Simulation summary

Formula  Space group  Case  Theory  Remark  Result  experiment
AlGaN2  P3m1  -1.5% uniaxial strain along [1-100]  PBE  without LO-TO splitting  highest phonon wavenumber at q = 0 (without LO–TO splitting) 688 cm⁻¹  -
Ge$_3$SiC$_2$  #156  at 8 GPa  WC  -  density of states N(E) averaged over approximately E$_F$ ± 0.2 eV 0.233 states/eV per atom  -
Pb$_3$SnNb$_2$O$_9$  #123  -  PBEsol  -  E$_{form}$ -1.88 eV atom⁻¹  -
cubic CsPbBr$_3$  #221  -  GLLB-SC  -  effective mass of electrons 0.25 m₀  -
AgSbS$_2$  #166  -  PBE  without LO-TO splitting  highest phonon wavenumber at q = 0 (without LO–TO splitting) 239 cm⁻¹  -
ZrS  #129  (100)-plane biaxial strain: +2%  PBEsol  -  density of states N(E) averaged over approximately E$_F$ ± 0.2 eV 0.610 states/eV per atom; mean Fermi velocity ⟨v$_F$⟩ 5.135 10⁵ m/s; strain-induced change in total energy 6.306 meV atom⁻¹; mean in-plane stress σ$_∥$ (positive = tensile) 2.584 GPa  -
Rb$_2$WCl$_6$  #225  -  PET-OMat-S (machine-learned potential)  -  Hill shear modulus 5.03 GPa; isotropic Young's modulus in the Voigt–Reuss–Hill (VRH) scheme 13.20 GPa; C$_{11}$ 15.86 GPa; C$_{12}$ 9.67 GPa; C$_{44}$ 6.96 GPa; Poisson's ratio (Hill) 0.312  -
Bi$_4$SbO$_4$Br  #12  -  PBE+D3(BJ)  -  average volume per atom 20.5 Å³ per atom  -
zinc blende SiGe  #216  +3.6% biaxial (110) strain at constant perpendicular cell length  PBEsol  -  strain-induced change in total energy 32.14 meV atom⁻¹; mean in-plane stress σ$_∥$ (positive = tensile) 6.290 GPa  -
GeSi$_5$  #156  -  PBEsol  -  theoretical E$_g$ 0.43 eV  -
Y$_3$GaN$_4$  #166  -  LDA  -  C$_{33}$ 346.5 GPa; C$_{44}$ 87.52 GPa  -
cubic AlSb  -  -  PBEsol  -  Hill shear modulus 29.06 GPa; isotropic Young's modulus in the Voigt–Reuss–Hill (VRH) scheme 73.98 GPa; C$_{11}$ 81.13 GPa; C$_{12}$ 40.81 GPa; C$_{44}$ 37.13 GPa  shear modulus = 31.1 GPa (zincblende, isotropic polycrystal average), Young's modulus = 79.4 GPa (zincblende, isotropic polycrystal average), C11 = 89.4 GPa (ZnS type, single crystal, adiabatic), C12 = 44.2 GPa (ZnS type, single crystal, adiabatic), C44 = 41.6 GPa (cubic ZnS structure)
BaZr$_2$O$_5$  #12  -  HSE06  -  theoretical E$_g$ 4.65 eV  -
rutile GeO$_2$  -  -  GW (G0W0 from PBE)  -  theoretical E$_g$ 2.72 eV  band gap = 4.68 eV (rutile, 10 K, optical absorption)
PbSbCl  #156  -  PBEsol  without LO-TO splitting  highest phonon wavenumber at q = 0 (without LO–TO splitting) 144 cm⁻¹  -
CeScSi-type GdTiGe  -  (001)-plane biaxial strain: -3%  PBEsol  -  lattice parameter along the a axis 3.882 angstrom; lattice parameter c 15.81 angstrom; crystallographic density D$_x$ 7.742 g/cm3; avg. NN distance r$_{NN}$ 2.767 angstrom; shortest Gd–X distance (X in the first shell) 2.901 angstrom; longest Gd–neighbour distance in the first coordination sphere 3.566 angstrom  unstrained GdTiGe (I4/mmm): a = 4.067, c = 15.475 Å (diffraction)
YAl$_4$N$_5$  #71  -  PET-OMAD-S (machine-learned potential)  -  average volume per atom 9.7 Å³ per atom  -
SrGa2TiO6  R32  on the lattice of SrAl2TiO6  r2SCAN  -  effective mass of electrons 1.17 m₀  -
L21 YbAu$_2$In  -  (111)-plane biaxial strain: -0.75%  PBEsol  -  average volume per atom 19.7 Å³ per atom  unstrained YbAu2In (Fm-3m): volume = 20.18 Å³/atom (diffraction)
TaNbW$_2$  #12  C2/m configuration, 67% heteroatomic pairs  PET-MAD-S 1.6 (machine-learned potential)  -  Hill shear modulus 70.37 GPa; isotropic Young's modulus in the Voigt–Reuss–Hill (VRH) scheme 186.8 GPa; maximum zone-centre phonon frequency ω$_{max}$ of the modelled cell 209.8 cm⁻¹; relative energy vs. P2/m ordering 4.054 meV atom⁻¹  -
MgCu2-type ScAl$_2$  -  -  LDA  -  average volume per atom 17.0 Å³ per atom  -
RbH$_2$PO$_3$Te  #8  fixed KH$_2$PO$_3$Te cell  r2SCAN  -  effective mass of electrons 0.78 m₀  -
Heusler MnNi$_2$Ge  -  -  PBE  -  density of states N(E) averaged over approximately E$_F$ ± 0.2 eV 0.674 states/eV per atom; mean Fermi velocity ⟨v$_F$⟩ 4.073 10⁵ m/s; spin polarization P close to the Fermi level -24.31 %; max. atomic spin moment m$_s$ 3.421 μB  -
CoNi$_2$Cu  #187  -  PET-OMat-S (machine-learned potential)  -  Hill shear modulus 76.85 GPa; isotropic Young's modulus in the Voigt–Reuss–Hill (VRH) scheme 202.0 GPa; C$_{11}$ 301.9 GPa; C$_{12}$ 141.0 GPa; C$_{13}$ 103.7 GPa; C$_{33}$ 330.9 GPa  -
TaSiCSn  #25  -  PBE  -  average volume per atom 17.1 Å³ per atom  -
Fe$_2$SeTe  #187  fixed Cd$_2$SeTe cell  PBE  -  density of states N(E) averaged over approximately E$_F$ ± 0.2 eV 1.206 states/eV per atom; mean Fermi velocity ⟨v$_F$⟩ 1.600 10⁵ m/s; spin polarization P close to the Fermi level -38.15 %; max. atomic spin moment m$_s$ 3.238 μB  -
W$_3$MoO$_{12}$  #123  -  SevenNet-0 (machine-learned potential)  -  Hill shear modulus 112.2 GPa; isotropic Young's modulus in the Voigt–Reuss–Hill (VRH) scheme 287.1 GPa; C$_{11}$ 564.3 GPa; C$_{12}$ 40.36 GPa; C$_{13}$ 42.74 GPa; C$_{33}$ 570.6 GPa  -
ZrPtS$_4$  #10  +3% strain along the [010] axis, no transverse cell relaxation  PBE+D3(BJ)  -  direction-averaged hole mass m$_h$ (harmonic mean) 0.530 m₀; strain-induced change in total energy 8.289 meV atom⁻¹; tension-positive uniaxial stress 4.698 GPa  -
ZrS$_2$  #205  -  LDA (VWN)  doubtful: it includes the strain energy of another functional's geometry  E − E(P42/nmc) 80.71 meV atom⁻¹  -
WMo$_2$VSe$_8$  #6  -  PBE  -  density of states N(E) averaged over approximately E$_F$ ± 0.4 eV 0.383 states/eV per atom  -
In$_8$Te$_3$Se$_3$S$_2$  #6  -  PBE+D3(BJ)  doubtful: the gap is so narrow that the bands may be inverted  effective mass of electrons 0.07 m₀  -
Hf$_3$Ge$_2$  #127  -  rSCAN  -  density of states N(E) averaged over approximately E$_F$ ± 0.2 eV 0.611 states/eV per atom  -